Calculated properties

Q: What does DFT (LDA) give for scheelite-type NaO4I (space group I41/a) (-1% biaxial strain in the (001) plane)?
A: The mean atomic volume is 12.8 Å^3/atom.
Experimentally, unstrained NaO4I (I41/a) has a volume of 14.18 Å³/atom (diffraction).

Task: estimate the DFT (LDA) result for Sr₂TeBr₂ (space group No. 166).
Answer: mean atomic volume 34.2 Å^3/atom

Task: estimate the rVV10 result for W₂N₃I₃ (space group No. 6).
Answer: mean atomic volume 24.4 Å^3/atom

Q: What does r2SCAN+D3(BJ) give for H₂Mg₂O₃ (space group No. 164)?
A: The mean atomic volume is 8.3 Å^3/atom.